DFT results

## GaBNP (space group P3m1), neutral Ga interstitial, 36-atom cell
hybrid DFT (HSE06) results
calculated largest gap near E_F: 0.383 eV
calculated HOMO-LUMO gap: 0.000 eV

## In2S3 (space group No. 70)
hybrid DFT (HSE06) results
calculated largest gap near E_F: 1.851 eV
calculated HOMO-LUMO gap: 1.851 eV
observed: In2S3 (β, I41/amd): band gap 2.0 eV

## SrCaPb (space group No. 62), Na-for-Ca substitution, 12.5% Na
hybrid DFT (HSE06) results
calculated largest gap near E_F: 0.395 eV
calculated HOMO-LUMO gap: 0.000 eV

## In4AlP2As3 (space group No. 1), Hg-for-In substitution (site 2 of 4), 1 in 12
hybrid DFT (HSE06) results
calculated largest gap near E_F: 1.008 eV
calculated HOMO-LUMO gap: 0.000 eV

## β-NiB4O7, Al-for-B substitution (site 2 of 2), 1 in 16
DFT-PBEsol results
calculated largest gap near E_F: 2.869 eV
calculated HOMO-LUMO gap: 0.500 eV

## In4Se3S (space group Imm2), neutral In-on-Se antisite (site 1 of 3), 32-atom cell
r2SCAN+rVV10 results
calculated largest gap near E_F: 0.229 eV
calculated HOMO-LUMO gap: 0.000 eV

## PtS (space group No. 84), Ca-for-Pt substitution (site 3 of 3), 6.25% Ca
hybrid DFT (HSE06) results
calculated largest gap near E_F: 1.365 eV
calculated HOMO-LUMO gap: 1.365 eV
observed: undoped PtS (P42/mmc): band gap 0.64 eV (thermal gap)

## KZnP (space group No. 187)
mTASK results
calculated largest gap near E_F: 2.555 eV
calculated HOMO-LUMO gap: 2.555 eV

## Sr2CrNbO6 (space group No. 12), neutral O monovacancy (5-fold site), 30-atom cell
r2SCANh results
remark: not the ground state
calculated largest gap near E_F: 0.606 eV
calculated HOMO-LUMO gap: 0.606 eV
total magnetic moment per cell: 9 μ_B
maximum spin magnetic moment on a single atom: 2.916 μ_B
observed: undoped Sr2CrNbO6 (Fm-3m): band gap 2.36 eV (diffuse reflectance)

## In2BP3 (space group I-4m2), Fe substituting for In, 1 in 10
PBEsol0 results
remark: doubtful
calculated largest gap near E_F: 1.234 eV
calculated HOMO-LUMO gap: 1.234 eV
total magnetic moment per cell: 1 μ_B

## MgI2 (space group No. 156), Se-for-I substitution (site 3 of 6), 1 in 24
DFT (LDA) results
calculated largest gap near E_F: 2.702 eV
calculated HOMO-LUMO gap: 0.108 eV

## InVO4-V, Zn-for-In substitution, 1 in 4
DFT-PBEsol results
calculated largest gap near E_F: 1.627 eV
calculated HOMO-LUMO gap: 0.000 eV